Calculated properties

Calculations on BaAg2VSe2S2 [C2, monoclinic] with GGA-PBEsol yield a volume of 24 Å^3/atom.
With r²SCAN, we obtain for a neutral H interstitial (H_i) in HfZr3N2 [Cmmm, orthorhombic] (24-atom simulation cell, with respect to the elemental phases) a ΔEf of -0.6 eV.
With GGA-PBEsol, we obtain for CdHg2ZnTe4 [P-4m2] a calculated E_gap (HOMO-LUMO) of 0.000 eV.
With PBEsol+DMFT, we obtain for VO [P4/nmm, tetragonal] a largest long-lived d-shell local moment in the paramagnetic state of 0.542 Bohr magnetons and a highest instantaneous on-site magnetic moment of the d electrons of 1.800 Bohr magnetons.
With HSE, we obtain for the (100) surface of Cd2Zn3S4Se [Imm2] (3.9 Å film) a VBM depth below vacuum of 6.5 eV.
In the lab, H4MnO2Cl2 (C2/m) shows a volume of 13.22 Å³/atom (diffraction). Calculations on H4MnO2Cl2 [C2/m, monoclinic] with r2SCAN+D3(BJ) (remark: not the ground state) yield a volume of 12 Å^3/atom.
With r²SCAN, we obtain for the (101) TiHg surface [P4/mmm, tetragonal] (film thickness 14.4 Å) a work function Φ of 4.4 eV.
With r²SCAN, we obtain for the (101) TaW4Mo5 surface [P4/mmm, tetragonal] (film thickness 9.3 Å) a work function Φ of 3.9 eV.
Calculations on the (010) double perovskite Sr2InReO6 surface (film thickness 11.5 Å) with BLYP yield an E_vac − E_CBM of 3.3 eV.
Calculations on K2PbMo2O8 [R-3m, rhombohedral] with HSE yield a formation energy per atom of -2.0 eV/atom.
With GGA-PBEsol, we obtain for a thin film exposing the (100) face of RuRh4Pt4 (thickness: approx. 8 Å, indexing: ordered cell) a lattice parameter along the a axis of 3.828 Å, a unit-cell parameter b of 8.158 Å, an average nearest-neighbor distance of 2.600 Å and an out-of-plane distance between the outermost atoms of 6.552 Å.
With rVV10, we obtain for a sheet of CuAsF5 [C2/c] (2 layers) (remark: not the ground state; doubtful) a conduction-band effective mass of 2.07 m_e.
Calculations on a neutral Al interstitial in Y4Al4O11 [Pm] (38-atom cell) with r2SCAN+D3(BJ) yield a total spin moment ms of the cell of 1 Bohr magnetons and a largest atomic spin magnetic moment of 0.070 Bohr magnetons.
Calculations on a neutral Au antisite on the Cs site (Au_Cs) (site 1 of 3) in Cs3RbAu2P2 [Pm, monoclinic] (32-atom simulation cell, with respect to the elemental phases) with vdW-DF-cx (remark: doubtful: it includes the strain energy of another functional's geometry) yield a ΔEf of 1.4 eV.
With HSE03, we obtain for the (110) SrAuAs surface [I41md, tetragonal] (film thickness 7.7 Å) an E_vac − E_CBM of 3.4 eV.
Calculations on CsFeS2O8 [P-3, trigonal] with r2SCAN+rVV10 (remark: not the ground state) yield a largest atomic spin magnetic moment of 4.120 Bohr magnetons.
Calculations on Sc2MnRh3 [P-3m1, trigonal] with GGA-PBEsol yield a lattice parameter along the a axis of 4.416 Å, a cell parameter along the c axis of 5.397 Å, a D_calc of 8.264 g cm⁻³, an average nearest-neighbor distance of 2.656 Å and a shortest interatomic distance of 2.635 Å.
Calculations on a (001) film of Tl2ZrBr6 (about 12 Å thick (on the ordered crystal's own axes)) with GGA-PBEsol yield an E_vac − E_CBM of 4.0 eV.
Calculations on the (110) surface of Mg5PdCu4 [P4/mmm] (6.6 Å film) with HSE (remark: doubtful: it includes the strain energy of another functional's geometry) yield a surface energy γ of 1.0 J/m².
Calculations on In3GaBP2As3 [C2, monoclinic] with HSE yield a calculated VBM–CBM gap of 1.0 eV.
With LDA+U, we obtain for LiMnF4 [P21/c, monoclinic] a largest atomic spin magnetic moment of 3.743 Bohr magnetons.
With rVV10, we obtain for an atomically thin sheet of GeO [Pmn21, orthorhombic] (4 monolayers) a cleavage energy Ecl of 0.4 J/m².
Calculations on SnTeS [P42mc] with r2SCAN+D3(BJ)-ATM yield a volume of 31 Å^3/atom.
With r2SCAN+D3(BJ), we obtain for V2Sn3Se10 [C2/m, monoclinic] a mean interlayer distance of 6.076 Å.